C20H20S2 (space group P-1), at 0.5 GPa by r²SCAN+D3(BJ) → theoretical smallest direct gap 2.773 eV
Y2PdMn3Sn4 (space group P-4m2), on the lattice of Y2PdMn3Ga4 by HSE12 → density of states within about 0.2 eV of the Fermi level 0.257 states/eV per atom, spin polarisation near the Fermi level 7.19 %, largest spin moment on one atom 4.347 μB
CsMg4PAs2 (space group P4/mmm) by HSE06 → theoretical band gap 2.0 eV
Ca2BiI (space group R-3m), on the lattice of Sr2BiI by r²SCAN → mean electron mass 0.20 m_e
ordered PuAs0.75P0.25 (space group Pm-3m) by LDA (VWN) → theoretical band gap 0.0 eV
Ba2TlSbO6 (space group Fm-3m), -3% biaxial strain in the (001) plane by HSE06 → theoretical smallest direct gap 1.458 eV, energy relative to the unstrained cell 24.00 meV/atom, mean in-plane stress, positive in tension -9.143 GPa
C30H12O4 (space group P-1) by rVV10 → volume 10 Å³/atom; vs measured: volume 9.64 Å³/atom (100 K, diffraction)
UPd2Pb2 (space group I4/mmm) by LDA → net moment 0.0 μB/atom
Zr2V2B3 (space group C2/m) by r²SCAN → volume 14 Å³/atom
Zr2Ti2Si3GeTe4 (space group Cc) by PET-MAD-S 1.6 (machine-learned potential) (remark: doubtful: it relaxed to a cell whose proportions differ from the given one's by over 8%) → shear modulus (Hill average) 30.61 GPa, Young's modulus (Hill average) 72.61 GPa, highest zone-centre vibration of the computed cell 345.3 cm⁻¹, energy relative to the Fmm2 order 4.200 meV/atom, Poisson's ratio (Hill average) 0.186, longitudinal speed of sound in a polycrystal 3.656 km/s
Ti2FePdSb2 (space group I-42d), at 2.5 GPa by DD-r²SCANH → theoretical band gap 1.1 eV
Zn8S6TeSe (space group Pm) by r²SCAN → volume 21 Å³/atom
SnZnSe2 (space group P4/mmm) by PBEsol → lowest optical phonon at the zone centre (negative if imaginary) -54.43 cm⁻¹
LiRuO3 (space group R-3m) by r²SCAN → volume 12 Å³/atom
CsAg2P (space group I4_1/amd) by r²SCAN → theoretical smallest direct gap 1.370 eV
Ac2HfN2Te2 (space group I4/mmm) by revTPSS → energy of formation -1.6 eV/atom
NdCuIn3 (space group I4mm) by mBEEF → density of states within about 0.2 eV of the Fermi level 1.122 states/eV per atom, spin polarisation near the Fermi level 69.43 %, largest spin moment on one atom 3.103 μB
Kr (space group Fm-3m), at 2 GPa by PET-OMat-S+D3(BJ) (machine-learned potential) → volume 39 Å³/atom
OsTeSe (space group P2/m) by optB88-vdW (remark: doubtful: it includes the strain energy of another functional's geometry) → energy of formation 0.0 eV/atom
Ag6CdGa (space group P4/mmm) by HSE06 → density of states within about 0.2 eV of the Fermi level 0.286 states/eV per atom
Co2Ge3 (space group C2/c) by r²SCAN → lattice constant a 10.64 Å, lattice constant b 5.025 Å, lattice constant c 6.583 Å, density 7.625 g/cm³, mean distance to the nearest neighbour 2.290 Å, β of the conventional cell 123.8 °
ordered In0.6Sc0.4N (space group C2/m), +3% uniaxial strain along [001], other dimensions held by r²SCAN → mean electron mass 0.18 m_e
TiFe2Ga (space group Fm-3m), +1.5% biaxial strain in the (001) plane by PBEsol → mean Fermi velocity 1.942 10⁵ m/s, spin polarisation near the Fermi level -81.23 %, largest spin moment on one atom 0.600 μB, energy relative to the unstrained cell 5.153 meV/atom, mean in-plane stress, positive in tension 4.878 GPa
BP (space group P6_3/mmc), +0.75% biaxial strain in the (0001) plane by HLE17 → hole mass (harmonic mean over directions) 0.544 m_e
Ca5Au4Mg (space group P4/mmm), -2.4% uniaxial strain along [001] by SevenNet-0 (machine-learned potential) → energy relative to the unstrained cell 1.180 meV/atom, uniaxial stress, positive in tension -0.622 GPa
Pt4Zn3Al (space group I4/mmm) by PBEsol → elastic constant C33 265.9 GPa, elastic constant C44 85.20 GPa, Poisson's ratio (Hill average) 0.326, longitudinal speed of sound in a polycrystal 4.580 km/s, transverse speed of sound in a polycrystal 2.328 km/s, elastic Debye temperature 322.2 K
TaPd2Au (space group R-3m) by PET-MAD-S 1.6 (machine-learned potential) → lowest optical phonon at the zone centre (negative if imaginary) 49.45 cm⁻¹
Cd5ZnSSe5 (space group P3m1), -3% biaxial strain in the (0001) plane by PBEsol → hole mass (harmonic mean over directions) 0.158 m_e, mean in-plane stress, positive in tension -2.676 GPa
Co7Al2 (space group P-3m1), spins ferromagnetic by PBEsol → volume 11 Å³/atom
Pd2AuTl (space group P4_2/mmc), at 6 GPa by r²SCAN → change in volume -3.879 %
defect chalcopyrite CdAl2S4 (space group I-4) by r²SCAN → volume 23 Å³/atom; vs measured: volume 22.82 Å³/atom (diffraction)
Ni2PdCu6Sn3 (space group Imm2), at 20 GPa by WC → theoretical band gap 0.0 eV